According to HSE06 hybrid DFT, monoclinic AgAuS [P21/m] has a computed Eg of 1.08 eV.
According to evGW0, rhombohedral MgZrO3 [R-3] has a computed Eg of 7.34 eV.
According to HSE06 hybrid DFT, monoclinic SnSe2 [P21/c] has a computed Eg of 2.33 eV. In experiments on SnSe2 (P-3m1), the band gap is 1.0 eV.
At the r²SCANh level, rhombohedral Ba2BiSbO6 shows a computed Eg of 2.99 eV.
According to HSE06 hybrid DFT, wurtzite-derived Zn3WN4 has a computed Eg of 3.85 eV. In the lab, it shows a band gap of 4.0 eV (powder, diffuse reflectance).
At the HSE06 hybrid DFT level, rhombohedral SrBON [R-3c] shows a computed Eg of 4.77 eV.
At the r²SCAN+U+rVV10 level, tetragonal TiGe2O6 [P42/mnm] shows a computed Eg of 2.17 eV.
According to HSE06+D3, chalcopyrite MgSiAs2 [I-42d] has a computed Eg of 1.68 eV. Experimentally, MgSiAs2 (I-42d) has an optical gap of 1.83 eV (at an unstated temperature).
According to r2SCAN meta-GGA, cubic HfNb3C4 [Pm-3m] has a computed Eg of 0.00 eV.
At the DD-r²SCANH with spin-orbit coupling level, tetragonal BaCu2O2 [I41/amd] shows a computed Eg of 2.96 eV.
According to HSE06 hybrid DFT, BaHf(PO4)2 [C2/m] has a computed Eg of 6.75 eV.
According to HSEsol, orthorhombic Rb2Te3 [Pnma] has a computed Eg of 1.33 eV.
According to G0W0 with spin-orbit coupling, SrScO(BO3) [Pnma] has a computed Eg of 7.18 eV.
According to r²SCANh, orthorhombic NdTiTaO6 [Pna21] (remark: 4f levels left out) has a computed Eg of 4.47 eV.
According to HSE06 hybrid DFT, NaInTe2 [Ibam] has a computed Eg of 1.58 eV.
According to G0W0 with spin-orbit coupling, RbReO4 [I41/a] has a computed Eg of 7.41 eV.